Computed values

Calculations on LuAg5F8 (I-4) with DFT-HSE06 yield a calculated min. direct gap of 2.63 eV and a calculated band-gap energy (incl. SOC) of 2.45 eV.
With DFT-HSE06, we obtain for BaFeN2 (Cmce) a calculated min. direct gap of 1.76 eV.
In the lab, Y4AlSiO8N (P21/c) shows a band gap of 4.56 eV (powder, 295 K, diffuse reflectance). With DFT-HSE06, we obtain for Y4AlSiO8N (P2_1/c) a calculated min. direct gap of 5.40 eV and a calculated band-gap energy (incl. SOC) of 5.24 eV.
Calculations on LiPuHfS4 (Imma) with DFT-r2SCAN yield a calculated min. direct gap of 0.11 eV and a calculated band-gap energy (incl. SOC) of 0.00 eV.
Calculations on C8H16Cu4I4S4 (P4/n) with DFT-HSE06 yield a calculated min. direct gap of 2.76 eV, a calculated band-gap energy (incl. SOC) of 2.57 eV and a calculated min. direct gap (incl. SOC) of 2.72 eV.
Calculations on RbMgP (P4/nmm) with DFT-HSE06 yield a calculated min. direct gap of 2.47 eV and a calculated band-gap energy (incl. SOC) of 2.37 eV.
With r2SCAN+rVV10, we obtain for K2VSeS2 (P-1) a calculated min. direct gap of 0.98 eV.
Calculations on LiNd3SiS7 (P6_3) with DFT-HSE06 (remark: 4f levels left out) yield a calculated min. direct gap of 2.85 eV.
With DFT-HSE06, we obtain for CuPO3 (Pbcm) a calculated min. direct gap of 3.37 eV and a calculated band-gap energy (incl. SOC) of 3.36 eV.
Calculations on YUCl6 (R-3) with r2SCAN+U yield a calculated min. direct gap of 2.30 eV and a calculated band-gap energy (incl. SOC) of 2.03 eV.
Calculations on C22H24Cl2Cu2F2N4O12 (P-1) with DFT-HSE06 yield a calculated min. direct gap of 3.15 eV.
With DFT-HSE06, we obtain for Rb2TcF6 (P-3m1) a calculated min. direct gap of 4.50 eV.
With DFT-HSE06, we obtain for Li5Br4Cl (P3m1) a calculated min. direct gap of 6.10 eV, a calculated band-gap energy (incl. SOC) of 5.92 eV and a calculated min. direct gap (incl. SOC) of 5.92 eV.
Calculations on Na2AgBr3 (Immm) with DFT-HSE06 yield a calculated min. direct gap of 4.07 eV and a calculated band-gap energy (incl. SOC) of 3.52 eV.
Calculations on Ag3UI2F6 (C2/m) with DFT-HSE06 yield a calculated min. direct gap of 2.89 eV.
Calculations on K3HgF6 (P2_1/c) with DFT-HSE06 yield a calculated min. direct gap of 1.55 eV and a calculated band-gap energy (incl. SOC) of 1.52 eV.
With DFT-r2SCAN, we obtain for Am(OH)3 (P6_3/m) a calculated min. direct gap of 0.61 eV and a calculated band-gap energy (incl. SOC) of 0.35 eV.
With DFT-HSE06, we obtain for SrCu(CO3)2 (P-1) a calculated min. direct gap of 4.21 eV.
Calculations on AgHg3SbO6 (R-3c) with DFT-r2SCAN yield a calculated min. direct gap of 1.18 eV and a calculated band-gap energy (incl. SOC) of 1.19 eV.
Experimentally, ZrTiO4 (alloy, Pbcn) has a band gap of 3.65 eV (diffuse reflectance at room temperature). With DFT-HSE06, we obtain for zirconium titanate (P2_12_12) a calculated min. direct gap of 4.35 eV and a calculated band-gap energy (incl. SOC) of 4.34 eV.
With r2SCAN+rVV10, we obtain for C14H11NO3 (P2_1) a calculated min. direct gap of 2.68 eV.
With r2SCAN+rVV10, we obtain for KNaIn2Br6 (R3) a calculated min. direct gap of 1.99 eV.
With DFT-r2SCAN, we obtain for Ca2SeS (P4/mmm) a calculated min. direct gap of 2.64 eV.
With DFT-HSE06, we obtain for BiAl2BO6 (C2/c) a calculated min. direct gap of 4.68 eV, a calculated band-gap energy (incl. SOC) of 4.13 eV and a calculated min. direct gap (incl. SOC) of 4.13 eV.
With DFT-r2SCAN, we obtain for SrGaOsO5 (C2/c) a calculated min. direct gap of 1.32 eV and a calculated band-gap energy (incl. SOC) of 0.96 eV.
With DFT-HSE06, we obtain for SrZr(BO3)2 (R-3) a calculated min. direct gap of 6.49 eV and a calculated band-gap energy (incl. SOC) of 6.49 eV.
With DFT-HSE06, we obtain for C4H14Cl2N2O6Zn (C2/c) a calculated min. direct gap of 6.21 eV and a calculated band-gap energy (incl. SOC) of 6.15 eV.
With DFT-HSE06, we obtain for Pb2US4Br (C2/m) a calculated min. direct gap of 1.76 eV.
In the lab, CoAs3 (Im-3) shows a band gap of 0.25 eV (skutterudite, approximate) and a band gap of 0.18 eV (polycrystal, approximate, thermal activation, hot-pressed, Hall coefficient vs temperature). Calculations on skutterudite CoAs3 (Im-3) with DFT-HSE06 yield a calculated min. direct gap of 0.66 eV, a calculated band-gap energy (incl. SOC) of 0.57 eV and a calculated min. direct gap (incl. SOC) of 0.65 eV.
With DFT-HSE06, we obtain for Cs2K3TlCl6 (C2/m) a calculated min. direct gap of 5.29 eV, a calculated band-gap energy (incl. SOC) of 4.95 eV and a calculated min. direct gap (incl. SOC) of 4.97 eV.
With DFT-HSE06, we obtain for RaCa2Y6O12 (P-6) a calculated min. direct gap of 4.67 eV, a calculated band-gap energy (incl. SOC) of 4.68 eV and a calculated min. direct gap (incl. SOC) of 4.68 eV.
With DFT-HSE06, we obtain for Cu4HfTe4 (I-42m) a calculated min. direct gap of 2.24 eV, a calculated band-gap energy (incl. SOC) of 1.87 eV and a calculated min. direct gap (incl. SOC) of 2.14 eV.